formula  space group  case  experimental value  method  result
ε-Ag3Sn  Pmmn  -  a = 2.99, c = 4.81 Å (on the paper's own axes), density = 9.93 g/cm³ (Cu3Ti type (oP8))  PBEsol  a-axis length 4.787 Å; b lattice parameter 5.923 Å; cell length c 5.124 Å; density 10.11 g cm⁻³; mean NN distance 2.918 Å; min. internuclear distance 2.910 Å
AuTe2I  Pmma  -  a = 12.579, b = 4.056, c = 4.741 Å (diffraction, on the paper's own axes)  PBE  a-axis length 12.97 Å; b lattice parameter 4.134 Å; cell length c 4.820 Å; density 7.441 g cm⁻³; mean NN distance 2.911 Å; avg. distance from Te to its 3 NNs 2.762 Å
K2NiF4-type Sr2ZrO4  -  -  -  r2SCAN  a-axis length 4.123 Å; cell length c 12.78 Å; density 5.051 g cm⁻³; mean NN distance 2.172 Å; ⟨d_NN⟩ for Sr 2.401 Å
AlB3N2P2  Imm2  -  -  r2SCAN  a-axis length 2.995 Å; b lattice parameter 14.68 Å; cell length c 5.019 Å; density 2.249 g cm⁻³; mean NN distance 1.703 Å; avg. distance from P to its 3 NNs 1.826 Å
ZnSiCl6  R-3  -  -  r2SCAN  a-axis length 5.946 Å; cell length c 16.06 Å
InAlO3  R32  F substituting for O (next to 2 Al and 2 In), 1 in 24  -  PBEsol  a-axis length 5.222 Å; cell length c 13.64 Å; average distance from the dopant site to its 4 nearest neighbors 2.165 Å; ΔV_atom/V_atom 1.503 %
BiIn3O6  R3  cerium replacing indium (site 1 of 3), sublattice concentration 1/9  -  PBEsol  a-axis length 5.705 Å; cell length c 14.87 Å; average distance from the dopant site to its 6 nearest neighbors 2.303 Å; ΔV_atom/V_atom 2.770 %
Li2GaAlO4  C222_1  -  -  PBE  a-axis length 7.459 Å; b lattice parameter 7.530 Å; cell length c 6.361 Å; density 3.246 g cm⁻³; mean NN distance 1.835 Å; avg. distance from Al to its 4 NNs 1.784 Å
TaTi2Si3C6  P3m1  nitrogen replacing carbon (site 5 of 6), 4.17% N-doped  -  r2SCAN  a-axis length 3.197 Å; cell length c 16.04 Å; average distance from the dopant site to its 4 nearest neighbors 1.983 Å; ΔV_atom/V_atom -0.369 %
ZrSSe  P3m1  -  -  PBE+D3(BJ)  a-axis length 3.686 Å; cell length c 5.886 Å; density 4.850 g cm⁻³; mean NN distance 2.598 Å; avg. interlayer spacing 5.886 Å
Th2Ag  -  (101) surface slab, ~9 Å thick  -  PBEsol  a-axis length 6.022 Å; b lattice parameter 6.022 Å; mean NN distance 3.038 Å; height difference Δz between the highest and lowest atoms 7.191 Å
SiGe  Imm2  sulfur replacing germanium (site 1 of 5), 20% S-doped  -  PBEsol  a-axis length 4.078 Å; b lattice parameter 4.078 Å; cell length c 24.91 Å; average distance from the dopant site to its 4 nearest neighbors 2.270 Å; ΔV_atom/V_atom -2.561 %
W3MoSe4Te4  P3m1  -  -  PBE+D3(BJ)  a-axis length 3.386 Å; cell length c 26.52 Å
BeZn2S3  P3m1  -  -  r2SCAN  a-axis length 3.691 Å; cell length c 9.077 Å
Sc3Ga2AlN6  Cm  carbon replacing nitrogen (site 4 of 6), sublattice concentration 1/18  -  PBE  a-axis length 11.50 Å; b lattice parameter 3.405 Å; cell length c 7.785 Å; average distance from the dopant site to its 4 nearest neighbors 2.146 Å; ΔV_atom/V_atom -1.003 %
SrLaI4  C2/c  -  b = 14.852 Å (single crystal, 293 K, single-crystal X-ray diffraction, on the paper's own axes)  PBE  a-axis length 10.36 Å; b lattice parameter 15.05 Å; cell length c 7.574 Å; density 5.036 g cm⁻³; mean NN distance 3.360 Å; ∠(a, c) of the conventional cell 124.9 degrees
Ga3AlP3Sb  Pmm2  -  -  r2SCAN  a-axis length 3.977 Å; b lattice parameter 3.979 Å; cell length c 11.24 Å; density 4.209 g cm⁻³; mean NN distance 2.413 Å; avg. distance from Ga to its 4 NNs 2.455 Å
CaNiH3  Pm-3m  -  a = 3.551 Å (diffraction)  PBEsol  a-axis length 3.482 Å
MgCd2SSe2  Imm2  bromine replacing sulfur, 1 in every 5, with -1.2% equibiaxial strain parallel to (001) in the ordered crystal's frame  -  PBE  a-axis length 4.209 Å; b lattice parameter 12.64 Å; cell length c 6.286 Å; average distance from the dopant site to its 4 nearest neighbors 2.877 Å; ΔV_atom/V_atom 2.570 %
MnFeCo5Pd  P4/mmm  -  -  PBEsol  a-axis length 3.547 Å; cell length c 6.992 Å; density 9.660 g cm⁻³; mean NN distance 2.446 Å; avg. distance from Pd to its 12 NNs 2.541 Å
rhombohedral Sb  R-3m  Te substituting for Sb, 1 in 32  -  r2SCAN  a-axis length 4.350 Å; cell length c 11.55 Å; average distance from the dopant site to its 6 nearest neighbors 3.227 Å; ΔV_atom/V_atom -0.353 %
lutetium orthoniobate  I4_1/amd  -  -  r2SCAN  a-axis length 7.153 Å; cell length c 6.607 Å; density 6.521 g cm⁻³; mean NN distance 1.907 Å
BiSbSeTe2  C2/m  -  -  PBE+D3(BJ)  a-axis length 19.85 Å; b lattice parameter 4.243 Å; cell length c 7.359 Å; density 7.180 g cm⁻³; mean NN distance 2.994 Å; ∠(a, c) of the conventional cell 97.08 degrees
B2AlAsSb2  P3m1  tin replacing antimony (4-fold site), sublattice concentration 1/8  -  PBEsol  a-axis length 3.779 Å; cell length c 9.520 Å; average distance from the dopant site to its 4 nearest neighbors 2.305 Å; ΔV_atom/V_atom -0.265 %
hcp rhenium  P6_3/mmc  -  a = 2.761, c = 4.458 Å (hcp, X-ray diffraction)  r2SCAN  a-axis length 2.758 Å; cell length c 4.462 Å
SnGe2  P3m1  -  -  r2SCAN  a-axis length 4.234 Å; cell length c 10.37 Å
M'-YTaO4  P2/c  -  a = 5.109, c = 5.296 Å (powder, synchrotron X-ray diffraction, on the paper's own axes)  PBEsol  a-axis length 5.105 Å; b lattice parameter 5.422 Å; cell length c 5.287 Å
Mo4S3Se3Te2  P3m1  -  -  PBE+D3(BJ)  a-axis length 3.275 Å; cell length c 25.45 Å
Li2AuAlAs2  R3m  Cd substituting for Li (10-fold site), 25% Cd  -  PBEsol  a-axis length 4.404 Å; cell length c 20.95 Å; average distance from the dopant site to its 10 nearest neighbors 3.044 Å; ΔV_atom/V_atom 9.264 %
Al5GaSb6  Cm  silicon replacing aluminum (site 2 of 3), 20% Si-doped  -  r2SCAN  a-axis length 7.557 Å; b lattice parameter 13.11 Å; cell length c 7.550 Å; average distance from the dopant site to its 4 nearest neighbors 2.665 Å; ΔV_atom/V_atom -0.029 %
SrAgSF  P4/nmm  bismuth replacing strontium, sublattice concentration 1/8  -  PBEsol  a-axis length 4.029 Å; cell length c 8.983 Å; average distance from the dopant site to its 4 nearest neighbors 2.672 Å; ΔV_atom/V_atom 0.287 %
CuHFCl  R3m  Pb substituting for Cu, under -1% of biaxial strain in the (0001) plane (on the ordered crystal's own axes), 1 in 8  -  PBE+D3(BJ)  a-axis length 3.815 Å; cell length c 16.67 Å; average distance from the dopant site to its 3 nearest neighbors 2.614 Å; ΔV_atom/V_atom 2.098 %